{"formula": "Sc4PbTe3", "sg": "Pm-3m", "xc": "PBEsol", "cell volume per atom [A^3/atom]": 25}
{"formula": "Ti3Ru2Ir", "sg": "I4/mmm", "case": "I4/mmm order with 56% unlike pairs", "xc": "r2SCAN", "cell volume per atom [A^3/atom]": 15}
{"formula": "Sr2CuWO6", "sg": "C2/m", "experiment": "Sr2CuWO6 (I4/m): volume 12.40 Å³/atom (diffraction)", "xc": "PBEsol", "cell volume per atom [A^3/atom]": 12}
{"formula": "TiRuSi", "sg": "Pnma", "experiment": "TiRuSi (Ima2): volume 14.16 Å³/atom (diffraction)", "xc": "r2SCAN+D3(BJ)", "cell volume per atom [A^3/atom]": 14}
{"formula": "Pd6AgAl2", "sg": "Fmmm", "xc": "r2SCAN", "cell volume per atom [A^3/atom]": 15}
{"formula": "CdPb4Se5", "sg": "I4/mmm", "xc": "PBEsol", "cell volume per atom [A^3/atom]": 27}
{"formula": "Pt2NiAl3", "sg": "P-4m2", "xc": "r2SCAN", "cell volume per atom [A^3/atom]": 16}
{"formula": "Ni6InO8", "sg": "Fm-3m", "xc": "r2SCAN", "cell volume per atom [A^3/atom]": 12}
{"formula": "Sr3Au6Zn3AlGa2", "sg": "F222", "case": "biaxial ε∥ = -0.5%, (010) plane", "xc": "PET-OMAD-S (machine-learned potential)", "cell volume per atom [A^3/atom]": 21}
{"formula": "Au2Cu2O3", "sg": "I41/amd", "xc": "MACE-MPA-0 (machine-learned potential)", "cell volume per atom [A^3/atom]": 14}
{"formula": "RaAgSF", "sg": "P4/nmm", "xc": "rSCAN", "cell volume per atom [A^3/atom]": 22}
{"formula": "SbIn3Se6", "sg": "P2_1/m", "xc": "PBEsol", "cell volume per atom [A^3/atom]": 26}
{"formula": "Ti2MoGe2", "sg": "P4/mbm", "xc": "PBEsol", "cell volume per atom [A^3/atom]": 15}
{"formula": "D019 MoCo3", "sg": "P63/mmc", "case": "+1% biaxial strain in the (0001) plane", "experiment": "unstrained MoCo3 (P63/mmc): volume 11.69 Å³/atom (diffraction)", "xc": "PET-OMat-S (machine-learned potential)", "cell volume per atom [A^3/atom]": 12}
{"formula": "BaAg2As2", "sg": "I4/mmm", "experiment": "volume 23.02 Å³/atom (295 K, diffraction)", "xc": "TM", "cell volume per atom [A^3/atom]": 23}
{"formula": "HfRu5Al4", "sg": "P4/mmm", "case": "P = 5 GPa", "xc": "MS-PBEl", "cell volume per atom [A^3/atom]": 14}